CsCl-type AgCd: calculated and measured properties

Formation energy
- calculated, SevenNet-l3i5 (machine-learned potential): -0.062 eV/atom
- calculated, r2SCAN meta-GGA: -0.065 eV/atom
- calculated, MACE-MPA-0 (machine-learned potential): -0.063 eV/atom
- calculated, PET-OMAD-S (machine-learned potential): -0.075 eV/atom
- calculated, DFT (PBEsol): -0.078 eV/atom
- calculated, optB88-vdW: -0.054 eV/atom
- calculated, SevenNet-0 (machine-learned potential): -0.049 eV/atom
- calculated, r²SCAN+rVV10: -0.073 eV/atom
- calculated, LAK: -0.036 eV/atom
- calculated, DFT (PBE): -0.062 eV/atom
- calculated, PET-MAD-S 1.6 (machine-learned potential): -0.068 eV/atom
- calculated, DFT-LDA: -0.077 eV/atom
- experiment: -18 kJ/mol, or -0.093 eV/atom (formation enthalpy)
- experiment: -10.9 kJ/mol, or -0.0564 eV/atom (formation enthalpy, 298 K)
- experiment: -10.9 kJ/mol, or -0.0565 eV/atom (formation enthalpy, 298 K)

Band gap
- calculated, r2SCAN meta-GGA: 0.00 eV
- calculated, PW91: 0.00 eV
- calculated, DFT (PBEsol): 0.00 eV
- calculated, MS2: 0.00 eV
- calculated, DFT-LDA: 0.00 eV
- calculated, revPBE: 0.00 eV
- calculated, PBE+D3(BJ): 0.00 eV
- calculated, rSCAN: 0.00 eV
- calculated, r²SCAN+D3(BJ): 0.00 eV
- calculated, PBEsol+D3(BJ): 0.00 eV
- calculated, SCAN: 0.00 eV
- calculated, PBEsol+U: 0.00 eV
- calculated, DFT (PBE): 0.00 eV
- calculated, PBE+D3: 0.00 eV
- experiment: 0 eV (metallic, no gap)

Thermal expansion at 300 K
- calculated, DFT (PBEsol): 21.32 10⁻⁶/K
- experiment: 20 10⁻⁶/K (cubic, 298 K)